DFT results

PBE gives cubic zinc monosulfide (-1% equibiaxial strain in (001)) a volume of 20.0 Å³/atom. Measurements on unstrained ZnS (F-43m) find a volume of 19.09 Å³/atom (diffraction).
MEAM (force field) gives Fe2Co [No. 155] (-1.5% equibiaxial strain in (0001)) an energy relative to the unstrained cell of 5.918 meV/atom and a mean in-plane stress, positive in tension of -5.714 GPa.
PBE gives CdBeTiPb2 [P4/nmm] (remark: doubtful) a density of states within about 0.2 eV of the Fermi level of 0.761 states/eV per atom, a spin polarisation near the Fermi level of -16.23 % and a largest spin moment on one atom of 0.444 μB.
PET-MAD-S 1.6 (machine-learned potential) predicts that Al4SbPAs2 [No. 6] (ε_[001] = -0.75%, uniaxial) (remark: without LO-TO splitting) has a top optical phonon of 400 cm-1.
PET-MAD-S 1.6 (machine-learned potential) predicts that Sc2Zr2Al3 [No. 191] has a bulk modulus of 74 GPa.
PBE predicts that Ge3Si [No. 164] (ε_[0001] = -0.8%, uniaxial) has a lowest optical phonon at the zone centre (negative if imaginary) of 53.56 cm⁻¹.
MACE-MPA-0+D3(BJ) (machine-learned potential) predicts that HfO2 [Pca21] has a bulk modulus of 222 GPa. In experiments on HfO2 (PbCl2 type, Pnma), the bulk modulus is 340 GPa.
PBEsol gives Ba2ZrTiO6 [P4/mmm] (-0.75% uniaxial strain along [110]) a lattice constant a of 4.089 Å, a lattice constant c of 8.143 Å, a density of 6.219 g/cm³, a mean distance to the nearest neighbour of 2.169 Å, a shortest distance from Ba to its first shell of neighbours of 2.826 Å and a longest distance from Ba to its first shell of neighbours of 2.946 Å.
LDA gives TiWSi4 [No. 22] a density of 7.123 g/cm³, a mean distance to the nearest neighbour of 2.491 Å, a lattice constant a of 4.630 Å, a lattice constant b of 8.168 Å, a lattice constant c of 8.483 Å and a mean distance from the W site to its 10 nearest neighbours of 2.637 Å.
PET-MAD-S 1.6 (machine-learned potential) gives Hf3TiAl2C2 [No. 156] (-1.5% equibiaxial strain in (10-10)) an energy relative to the unstrained cell of 7.218 meV/atom and a mean in-plane stress, positive in tension of -5.003 GPa.
PBE predicts that C15 ZrFe2 [Fd-3m] has a net moment of 0.98 μB/atom. In the lab, it shows a saturation moment per atom of 1.07 μB (C15, 4.2 K).
r2SCAN+D3(BJ) gives lanthanum monochloride [No. 166] a density of 4.439 g/cm³, a mean distance to the nearest neighbour of 2.910 Å, a lattice constant a of 4.039 Å and a mean distance from the La site to its 3 nearest neighbours of 2.910 Å. Measurements on it find a = 4.103, c = 27.596 Å (ZrBr type, single crystal, X-ray diffraction).
PBE predicts that Ru5Si3 [P63/mcm] has an energy of formation of -0.40 eV/atom.
r2SCAN predicts that CdMgZn2Se2Te2 [No. 35] has a lattice constant a of 8.527 Å, a lattice constant b of 8.628 Å, a lattice constant c of 6.120 Å, a density of 5.021 g/cm³ and a mean distance to the nearest neighbour of 2.572 Å.
BLYP gives niobium diarsenide [No. 205] a volume of 23.0 Å³/atom. In experiments on NbAs2 (C2/m), the volume is 18.01 Å³/atom (295 K, diffraction).
PBE predicts that RuPtPd2Si4 [No. 6] has a density of states within about 0.2 eV of the Fermi level of 0.372 states/eV per atom.